Crystal, Space group, System, Functional, Average volume per atom [Å3/atom], measured
Bi3SbTe4Se2, R-3m, -, r²SCAN+rVV10, 32.5, -
Cu2NbO3, Pca2_1, -, DFT (r2SCAN), 11.6, -
KCaGd2Y3O5Br2Cl4, Cm, -, hybrid DFT (HSE06), 24.2, -
BaY2Te4, C2/m, -, r²SCAN+rVV10, 38.8, BaY2Te4 (Pnma): volume = 34.95 Å³/atom (diffraction)
Mg2HfSnN4, I-4, -, r²SCAN+rVV10, 13.9, -
MnCuZnP2, Pmc2_1, -, r²SCAN+rVV10, 15.5, -
Cu2CoGeS4, I-42m, -, DFT (r2SCAN), 18.1, volume = 18.35 Å³/atom (diffraction)
Y2Co2Se5, Cm, -, r²SCAN+rVV10, 25.0, -
RbSrSb, P4/nmm, -, r²SCAN+rVV10, 45.0, -
Ca2ZrO4, Cmmm, ISPIN = 1, DFT (r2SCAN), 15.2, -
FeHfZrS5, P21/m, -, r²SCAN+rVV10, 22.3, -
MgPdC, C2/m, -, DFT (r2SCAN), 13.7, -